γ′-TiCo3, compare: mixture by PBEsol → volume V from the PBE functional revised for solids (PBEsol) 10.98 Å3/atom, PBEsol formation enthalpy ΔH_f at 0 K -0.286 eV/atom, largest magnetic moment on any atom in GGA-PBEsol 0.25 Bohr magnetons [expt.: volume = 11.80 Å³/atom (diffraction)]
ordered Hf0.5Ti0.5C (R-3m, rhombohedral), compare: mixture by PBEsol → volume V from the PBE functional revised for solids (PBEsol) 11.08 Å3/atom, PBEsol formation enthalpy ΔH_f at 0 K -0.906 eV/atom
SrCoGa4 (Pmma, orthorhombic), compare: mixture by PBEsol → volume V from the PBE functional revised for solids (PBEsol) 17.91 Å3/atom, PBEsol formation enthalpy ΔH_f at 0 K -0.410 eV/atom
tetragonal TaRu, compare: elements by PBEsol → volume V from the PBE functional revised for solids (PBEsol) 15.49 Å3/atom, PBEsol formation enthalpy ΔH_f at 0 K -0.291 eV/atom [expt.: volume = 15.37 Å³/atom (diffraction)]
Pr3CuSi2 (Pnma), compare: elements by PBEsol (remark: 4f levels left out) → volume V from the PBE functional revised for solids (PBEsol) 23.90 Å3/atom, PBEsol formation enthalpy ΔH_f at 0 K -0.570 eV/atom
Th5OsPt4 (I4/m), compare: mixture by PBEsol → volume V from the PBE functional revised for solids (PBEsol) 24.84 Å3/atom, PBEsol formation enthalpy ΔH_f at 0 K -0.953 eV/atom
YNiSi (Pnma, orthorhombic), compare: structure by PBEsol → volume V from the PBE functional revised for solids (PBEsol) 16.52 Å3/atom, PBEsol formation enthalpy ΔH_f at 0 K -0.877 eV/atom
Zr4GaN2 (Cmcm, orthorhombic), compare: mixture by PBEsol → volume V from the PBE functional revised for solids (PBEsol) 15.28 Å3/atom, PBEsol formation enthalpy ΔH_f at 0 K -1.365 eV/atom
Fe3Co5 (Cmmm, orthorhombic), compare: elements by PBEsol → volume V from the PBE functional revised for solids (PBEsol) 10.86 Å3/atom, PBEsol formation enthalpy ΔH_f at 0 K 0.023 eV/atom, largest magnetic moment on any atom in GGA-PBEsol 2.67 Bohr magnetons
LaAg2Bi2 (Cmcm, orthorhombic), compare: mixture by PBEsol → volume V from the PBE functional revised for solids (PBEsol) 25.12 Å3/atom, PBEsol formation enthalpy ΔH_f at 0 K -0.480 eV/atom
Heusler Pd2ZrAl (Fm-3m), compare: structure by PBEsol → volume V from the PBE functional revised for solids (PBEsol) 16.26 Å3/atom, PBEsol formation enthalpy ΔH_f at 0 K -0.824 eV/atom
Ta4AlC3 (P6_3/mmc, hexagonal), compare: mixture by PBEsol → volume V from the PBE functional revised for solids (PBEsol) 12.61 Å3/atom, PBEsol formation enthalpy ΔH_f at 0 K -0.650 eV/atom [expt.: volume = 12.64 Å³/atom (293 K, diffraction)]
Ti3B3N (Cmcm), compare: mixture by PBEsol → volume V from the PBE functional revised for solids (PBEsol) 9.25 Å3/atom, PBEsol formation enthalpy ΔH_f at 0 K -1.297 eV/atom
Zr4CoCu (P4/mcc, tetragonal), compare: mixture by PBEsol → volume V from the PBE functional revised for solids (PBEsol) 18.03 Å3/atom, PBEsol formation enthalpy ΔH_f at 0 K -0.218 eV/atom, largest magnetic moment on any atom in GGA-PBEsol 0.00 Bohr magnetons
GaZr4N3 (P6_3/mmc, hexagonal), compare: mixture by PBEsol → volume V from the PBE functional revised for solids (PBEsol) 13.76 Å3/atom, PBEsol formation enthalpy ΔH_f at 0 K -1.617 eV/atom
ZrMoN (P4/nmm, tetragonal), compare: mixture by PBEsol → volume V from the PBE functional revised for solids (PBEsol) 13.17 Å3/atom, PBEsol formation enthalpy ΔH_f at 0 K -1.263 eV/atom